First-principles data

Crystal; Symmetry; System; experiment; Theory; Remark; Result
CoCl2; -; 2D sheet; -; hybrid DFT (HSE06); -; E_vac − E_VBM 8.1 eV
wurtzite GaN; -; +2.4% biaxial strain in the (11-20) plane; unstrained GaN (P63mc): highest zone-centre phonon 692 cm⁻¹ (300 K, inelastic x-ray scattering); DFT (PBE); without LO-TO splitting; highest Γ-point phonon frequency 617 1/cm
scheelite HfGeO4; -; -; -; SCAN; -; calculated energy band gap 4.5 eV
Sr3HfZr2O9; P4/mmm, tetragonal; on the lattice of Sr3HfTi2O9; -; hybrid DFT (HSE06); -; calculated energy band gap 5.2 eV